First-principles data

When PtSe2(0001) (P-3m1)/Cu2MgSiS4(010) (Pmn2_1) is calculated with r2SCAN+rVV10 (remark: this method failed a lab check: work of separation), the work of separation is 0.399 J/m^2. When zircon-type SmCrO4 is calculated with r2SCAN meta-GGA, the volume per atom is 13.8 Å3/atom. Experiment gives it a volume of 13.88 Å³/atom (diffraction). When LaTaN3 (P21/c) is calculated with r2SCAN meta-GGA, the net magnetic moment μ is 0.00 μB/atom. When an Ag(100) (Fm-3m)/MgTa2O6(100) (P4_2/mnm) Schottky contact is calculated with r2SCAN+rVV10 with HSE06 band edges (remark: this method failed a lab check: a barrier's change between two metals on one substrate), the E_c − E_F at the interface is 0.276 eV and the E_F − E_v at the interface is 4.17 eV. We ran r2SCAN+rVV10 with HSE06 band edges on the AlF3(11−20)/Cu(111) interface and found that its E_c − E_F at the interface is 1.79 eV. When P63/mmc Dy(0001) on Fm-3m SnTe(100), fit 2 is calculated with r2SCAN+rVV10, the shortest distance across the interface is 3.05 Å and the potential step due to the interface dipole is -1.20 eV. We ran r2SCAN with HSE06 band edges on the interface between Pt3Ir and amorphous Al2O3 (remark: a learned potential made the glass; doubtful) and found that its E_F − E_v at the interface is 3.03 eV. When TiFe6Ge6(0001) surface (No. 191) is calculated with r2SCAN meta-GGA, the surface energy is 1.28 J/m^2. When IrO2(101) (P4_2/mnm)/Ti(10-11) (P6_3/mmc) is calculated with r2SCAN+rVV10, the work of separation is 7.44 J/m^2, the shortest distance across the interface is 1.84 Å and the Φ(IrO2) − Φ(Ti) is 1.36 eV. We ran r2SCAN+rVV10 on Al(110) (Fm-3m)/YScO3(100) (Pnma), lattice match 2 (remark: this method failed a lab check: work of separation) and found that its work of separation is 1.62 J/m^2. We ran r2SCAN+rVV10 with HSE06 band edges on a Cu(100) (Fm-3m)/Ho2O3(110) (Ia-3) Schottky contact (remark: this method failed a lab check: a barrier's change between two metals on one substrate; 4f levels left out) and found that its E_c − E_F at the interface is 2.08 eV and its E_F − E_v at the interface is 3.46 eV. When P-3m1 PtS2(0001) on Fm-3m KCl(100) is calculated with r2SCAN+rVV10 with HSE06 band edges, the valence band offset ΔE_v (positive if lower in KCl) is 1.44 eV and the conduction band offset ΔE_c (positive if lower in KCl) is -3.96 eV.